DFT results

[HSE12] CoSn (C2/m): density of states within about 0.2 eV of the Fermi level = 0.317 states/eV per atom
[r²SCAN-L] SnTiSSe3 (Pm): density of states within about 0.2 eV of the Fermi level = 0.235 states/eV per atom
[RPA@r²SCAN] Sc-Pt-Au compound ScPt2Au (P4/mmm): formation energy = -0.94 eV/atom
[GGA-PBEsol] Mg2ZnHgSSe3 (Pm), under 1 GPa pressure: mean electron effective mass = 0.10 m_e
[GGA-PBEsol] scandium gallium nitride Sc5GaN6 (C2/m), (001)-plane biaxial strain: +2%: calculated band gap = 0.26 eV
[rMS-RPBEl] Ba3As2N (P-62m) (remark: doubtful): hole mass (harmonic mean over directions) = 2.662 m_e
[r²SCAN] KNaCdSnS4 (I-4): mean electron effective mass = 0.31 m_e
[Hartree-Fock] BaLa2PdO5 (P4/mbm): median energy of the optical transitions = 19.43 eV
[r²SCAN] aluminum oxide AlO (Imm2), in the unit cell of GaO: bulk modulus = 92 GPa
[GGA-PBEsol] LaPdSi2 (Cmcm), +2.25% biaxial strain in the (001) plane: density of states within about 0.2 eV of the Fermi level = 0.431 states/eV per atom, energy relative to the unstrained cell = 10.49 meV/atom, mean in-plane stress, positive in tension = 3.810 GPa
[SevenNet-0 (machine-learned potential)] Ta3W4 (R3m): elastic constant C44 = 44.44 GPa, Poisson's ratio (Hill average) = 0.417, longitudinal speed of sound in a polycrystal = 4.375 km/s, transverse speed of sound in a polycrystal = 1.648 km/s, elastic Debye temperature = 216.8 K
[GGA-PBEsol] rock-salt PbTe (Fm-3m): volume = 33.4 Å³/atom; vs expt.: volume 29.18 Å³/atom (diffraction)